## orthorhombic SnS (Pnma), ε_biax = -1.6% in the (010) plane
PBEsol results
lattice constant a: 10.96 Å
lattice parameter b: 4.030 Å
c-axis lattice parameter: 4.161 Å
mass per unit volume: 5.449 g/cm3
mean NN distance: 2.613 Å
distance from tin to the closest atom in its first coordination shell: 2.613 Å
expt.: SnS (Pnma): a = 11.4, b = 4.091, c = 4.21 Å (diffraction, on the paper's own axes); unstrained SnS (herzenbergite, Pnma): density 5.22 g/cm³